Calculations on ScVB4 (P6/mmm) with GGA-PBEsol yield an enthalpy of formation of -0.90 eV/atom.
Calculations on Sc2GeS (R-3m) with PET-OMat-S (machine-learned potential) yield an enthalpy of formation of -1.34 eV/atom.
With r²SCAN, we obtain for PbBrI (Pnma) an enthalpy of formation of -1.05 eV/atom.
With GGA-PBEsol, we obtain for KPbBr3 (Cmcm) an enthalpy of formation of -1.38 eV/atom.
With HSE06, we obtain for FePd4Ni7 (P2/m) (remark: doubtful: it includes the strain energy of another functional's geometry) an enthalpy of formation of -0.18 eV/atom.
Calculations on D019 MoIr3 with OFR2 yield an enthalpy of formation of -0.35 eV/atom.
Calculations on BaSc2HfO6 (Pmc21) with HSE06 yield an enthalpy of formation of -3.43 eV/atom.
Calculations on WAs2 (Cmc21) with HSE06 (remark: doubtful: it includes the strain energy of another functional's geometry) yield an enthalpy of formation of -0.08 eV/atom.
Calculations on La2PSe (C2/c) with PET-OMAD-S (machine-learned potential) yield an enthalpy of formation of -1.73 eV/atom.
Calculations on Cs2NaMnH6 (P-3m1) with MACE-MPA-0 (machine-learned potential) yield an enthalpy of formation of -0.21 eV/atom.
Calculations on L10 TaIr with optB86b-vdW (remark: doubtful: it includes the strain energy of another functional's geometry) yield an enthalpy of formation of -0.60 eV/atom.
With LDA, we obtain for Ca3WO6 (R-3) (remark: doubtful: it includes the strain energy of another functional's geometry) an enthalpy of formation of -3.30 eV/atom. Measurements on Ca3WO6 (P21/c) find a formation enthalpy of -2930 kJ/mol (298 K, thermochemical tables).
With BLYP, we obtain for Sn4OF6 (P2_12_12_1) (remark: doubtful: it includes the strain energy of another functional's geometry) an enthalpy of formation of -2.13 eV/atom.
Calculations on TaVIrCo2 (Cmmm) with r²SCAN yield an enthalpy of formation of -0.23 eV/atom.
Calculations on TaMo2B2 (P4/mbm) with r²SCAN yield an enthalpy of formation of -0.49 eV/atom.
Calculations on Y4Ag (I4/mmm) with SevenNet-l3i5 (machine-learned potential) yield an enthalpy of formation of -0.14 eV/atom.
Calculations on TiVO4 (C2/m) with HSE06 yield an enthalpy of formation of -2.92 eV/atom.
Calculations on Cu2Ru3O8 (C2/m) with r²SCAN+rVV10 yield an enthalpy of formation of -0.99 eV/atom.
With r²SCAN+D3(BJ), we obtain for In5Ga3 (Fmmm) an enthalpy of formation of 0.09 eV/atom.
Calculations on La3Ir2PtSn3 (P-62m) with r²SCAN yield an enthalpy of formation of -0.96 eV/atom.
Calculations on Ba2ThCu2Se5 (C2/m) with r²SCAN yield an enthalpy of formation of -1.68 eV/atom.
Calculations on La2Au4CuGa3 (P-4m2) with GGA-PBEsol yield an enthalpy of formation of -0.63 eV/atom.
With HSE06, we obtain for MoP (Pnma) an enthalpy of formation of -0.64 eV/atom.
With HSE06, we obtain for Au2SnBi (P-6m2) (remark: doubtful: it includes the strain energy of another functional's geometry) an enthalpy of formation of -0.06 eV/atom.